Crystal	Space group	Case	Theory	Remark	Result	experimental value
Co1 O2	-	two-dimensional (2D) nanosheet, +1.6% in-plane uniaxial strain perpendicular to the shortest lattice vector	DFT (LDA)	-	near-Fermi-level density of states (DOS, window half-width ≈ 0.2 eV) 0.805 states/eV per atom	-
Co1 Cr1 Ge2	P2₁, #4	[001] axis strained uniaxially by -1%	vdW-DF2	-	near-Fermi-level density of states (DOS, window half-width ≈ 0.2 eV) 0.708 states/eV per atom; DOS spin polarization near EF -9.46 %; maximum spin magnetic moment on a single atom 0.970 Bohr magnetons	-
Hf3 Mo1 N2	Amm2, #38	[001] axis strained uniaxially by +3.6%	DFT-PBE	-	near-Fermi-level density of states (DOS, window half-width ≈ 0.2 eV) 0.554 states/eV per atom; E_strained − E_unstrained 18.13 meV per atom; longitudinal stress in uniaxial tension (+) or compression (−) 10.69 GPa	-
Al2 Co1 Cu2	R3m, #160	-	LDA (VWN)	-	near-Fermi-level density of states (DOS, window half-width ≈ 0.2 eV) 0.688 states/eV per atom; DOS spin polarization near EF -36.40 %; maximum spin magnetic moment on a single atom 0.849 Bohr magnetons	-
Ir2NiCuAl4	Cmmm	+2.4% uniaxial strain along [010]	DFT-PBEsol	-	near-Fermi-level density of states (DOS, window half-width ≈ 0.2 eV) 0.328 states/eV per atom; E_strained − E_unstrained 2.761 meV per atom; longitudinal stress in uniaxial tension (+) or compression (−) 2.537 GPa	-
Hf1 N2 Zr1	P6̄m2, #187	(0001)-plane biaxial strain: +1.6%	DFT (LDA)	-	near-Fermi-level density of states (DOS, window half-width ≈ 0.2 eV) 0.258 states/eV per atom; E_strained − E_unstrained 11.39 meV per atom; half-trace of the in-plane stress tensor (compression negative) 9.965 GPa	-
Ge1 Ni2	P6₃/mmc, #194	under an applied pressure of 3 GPa	DFT (LDA)	-	near-Fermi-level density of states (DOS, window half-width ≈ 0.2 eV) 0.585 states/eV per atom	-
In2NP	P-3m1	-	rev-vdW-DF2	-	near-Fermi-level density of states (DOS, window half-width ≈ 0.2 eV) 0.402 states/eV per atom; average electron speed at the Fermi level 6.668 10⁵ m/s	-
Co6 Ta1 Ti1	P4/mmm, #123	[100] axis strained uniaxially by +2.4%	DFT (LDA)	-	near-Fermi-level density of states (DOS, window half-width ≈ 0.2 eV) 1.108 states/eV per atom; E_strained − E_unstrained 4.531 meV per atom; longitudinal stress in uniaxial tension (+) or compression (−) 5.734 GPa	-
Hf4 Nb1	P3̄m1, #164	-	SCAN	-	near-Fermi-level density of states (DOS, window half-width ≈ 0.2 eV) 0.783 states/eV per atom	-
Li2 Pt1	P6₃/mmc, #194	-	DFT-PBEsol	-	near-Fermi-level density of states (DOS, window half-width ≈ 0.2 eV) 0.151 states/eV per atom	-
L10 FePt	P4/mmm, #123	-	DFT-PBEsol	-	near-Fermi-level density of states (DOS, window half-width ≈ 0.2 eV) 0.637 states/eV per atom; average electron speed at the Fermi level 5.112 10⁵ m/s; DOS spin polarization near EF -36.18 %; maximum spin magnetic moment on a single atom 2.819 Bohr magnetons; E − E(CsCl-type) -196.4 meV per atom	ordered moment 2.8 μB (for Fe, by neutron diffraction, on a bulk sample)
NiAs-type MoN	-	(0001)-plane biaxial strain: +1%	LDA (VWN)	-	near-Fermi-level density of states (DOS, window half-width ≈ 0.2 eV) 0.488 states/eV per atom; average electron speed at the Fermi level 6.776 10⁵ m/s	-
LiScMn2O4	P4/mmm	-	optB88-vdW	not the ground state	near-Fermi-level density of states (DOS, window half-width ≈ 0.2 eV) 0.294 states/eV per atom; DOS spin polarization near EF -61.39 %; maximum spin magnetic moment on a single atom 3.027 Bohr magnetons	-
TiVSi4	F222	-	DFT-PBEsol	-	near-Fermi-level density of states (DOS, window half-width ≈ 0.2 eV) 0.336 states/eV per atom	-
LaAgSb2	P4/nmm	-	DFT (LDA)	-	near-Fermi-level density of states (DOS, window half-width ≈ 0.2 eV) 0.267 states/eV per atom	-
Ag2 In2 Si1	Cm, #8	under an applied pressure of 4 GPa	DFT (LDA)	-	near-Fermi-level density of states (DOS, window half-width ≈ 0.2 eV) 0.344 states/eV per atom	-
Nb3N2	R-3m	-	DFT-PBE	-	near-Fermi-level density of states (DOS, window half-width ≈ 0.2 eV) 0.449 states/eV per atom	-
B2 MgAg	-	(001)-plane biaxial strain: +1.5%	DFT-PBEsol	-	near-Fermi-level density of states (DOS, window half-width ≈ 0.2 eV) 0.283 states/eV per atom; average electron speed at the Fermi level 12.52 10⁵ m/s	-
Ag1 Os1 S3	R3c, #161	(0001)-plane biaxial strain: +2%	revPBE	-	near-Fermi-level density of states (DOS, window half-width ≈ 0.2 eV) 0.694 states/eV per atom	-
Lu1 Ru3 Si2	P6/mmm, #191	-	DFT-PBEsol	doubtful	near-Fermi-level density of states (DOS, window half-width ≈ 0.2 eV) 0.787 states/eV per atom	-
Cl1 In2 Sb1	R3̄m, #166	-	DFT-PBE	-	near-Fermi-level density of states (DOS, window half-width ≈ 0.2 eV) 0.465 states/eV per atom	-
Cl6 K2 W1	Fm3̄m, #225	-	DFT-PBE	-	near-Fermi-level density of states (DOS, window half-width ≈ 0.2 eV) 1.239 states/eV per atom	-
Ru2RhNi	P2/m	at 5 GPa	DFT-r2SCAN	-	near-Fermi-level density of states (DOS, window half-width ≈ 0.2 eV) 1.240 states/eV per atom; average electron speed at the Fermi level 3.780 10⁵ m/s	-
TiWAl	Fmm2	-	PW91	-	near-Fermi-level density of states (DOS, window half-width ≈ 0.2 eV) 0.836 states/eV per atom	-
Ba3 Sb1	Fm3̄m, #225	-	BLYP	-	near-Fermi-level density of states (DOS, window half-width ≈ 0.2 eV) 1.501 states/eV per atom; average electron speed at the Fermi level 3.172 10⁵ m/s; elastic stiffness constant C11 8.44 GPa; elastic stiffness constant C12 16.28 GPa; elastic stiffness constant C44 4.92 GPa	-
Ag1 Al2 Cu1	Fm3̄m, #225	-	LDA (VWN)	-	near-Fermi-level density of states (DOS, window half-width ≈ 0.2 eV) 0.412 states/eV per atom; average electron speed at the Fermi level 9.543 10⁵ m/s	-
Cl2 Cu1	-	two-dimensional (2D) nanosheet, +0.5% in-plane biaxial strain	DFT-r2SCAN	-	near-Fermi-level density of states (DOS, window half-width ≈ 0.2 eV) 1.114 states/eV per atom; maximum spin magnetic moment on a single atom 0.000 Bohr magnetons	-
SnWTe4	P2/m	-	rev-vdW-DF2	-	near-Fermi-level density of states (DOS, window half-width ≈ 0.2 eV) 0.519 states/eV per atom; polycrystalline shear modulus in the Voigt-Reuss-Hill approximation 19.36 GPa; Young's modulus (Voigt–Reuss–Hill average) 48.74 GPa	-
Cu3 Sb1 Se4	I4̄2m, #121	(001)-plane biaxial strain: +3%	DFT-PBEsol	-	near-Fermi-level density of states (DOS, window half-width ≈ 0.2 eV) 0.357 states/eV per atom; E_strained − E_unstrained 7.767 meV per atom; half-trace of the in-plane stress tensor (compression negative) 1.828 GPa	-
Sn	P6₃/mmc, #194	-	WC	-	near-Fermi-level density of states (DOS, window half-width ≈ 0.2 eV) 0.052 states/eV per atom	-
NiSi	Pmmn	+1.2% uniaxial strain along [010]	PW91	-	near-Fermi-level density of states (DOS, window half-width ≈ 0.2 eV) 0.288 states/eV per atom; average electron speed at the Fermi level 5.751 10⁵ m/s	-